formula	symmetry	functional	result	expt.
Na3BP2	P2_1/c, no. 14	r²SCAN	bulk/shear modulus ratio 2.52; longitudinal acoustic velocity 4.82 km/s; transverse elastic wave velocity v_t 2.46 km/s; mean sound speed 2.75 km/s; θ_Debye 289 K; minimum phonon thermal conductivity 0.67 W/m-K	-
GeO2	Cc	r²SCAN shifted to the HSE06 gap	long-wavelength index of refraction 1.59; optical permittivity ε_opt 2.53; real refractive index (589 nm) 1.61; birefringence Δn at long wavelengths 0.027; 589 nm birefringence 0.028; Abbe coefficient 51	GeO2 (P42/mnm): electronic permittivity = 4.1 (in the basal plane); GeO2 (amorphous): refractive index = 1.6 (glass); GeO2 (hexagonal, P3121): size of the birefringence = 0.04
Pa4Na3CsO12	Im-3, no. 204	r²SCAN	Cs 5p orbital occupancy per atom 5.8; cesium 5p band centre (filled states only, valence band top at zero) -6.30 eV; Pa 6d orbital occupancy per atom 1.6; protactinium 6d band centre (filled states only, valence band top at zero) -2.74 eV; Pa 5f orbital occupancy per atom 1.5; protactinium 5f band centre (filled states only, valence band top at zero) -1.53 eV	-
In3Cu2Sr	P6/mmm, no. 191	r²SCAN	resistivity–mean free path product along the worst axis 15.1 ×10⁻¹⁶ Ω m²	-
Ga8Pd2Co3	Cmmm, no. 65	r²SCAN	EFG tensor eigenvalue V_zz for Pd -2.83 ×10²¹ V/m²; asymmetry parameter of the electric field gradient at Pd 0.09; Pd NQCC (absolute value) 45.1 MHz; highest ν_NQR(Pd) 13.5 MHz	-
RuCoF6	R-3, no. 148	r²SCAN+U	bulk modulus K 36 GPa	-
NiMg2I6	P-31m, no. 162	r²SCAN+U+rVV10	m_e* (∥ ab) 8.4 m_e; electron mass parallel to the c-axis 40 m_e	-
AuRh5Ti6	Immm, no. 71	r²SCAN	abs(m_spin) on Ti (SOC) 0.41 Bohr magnetons	-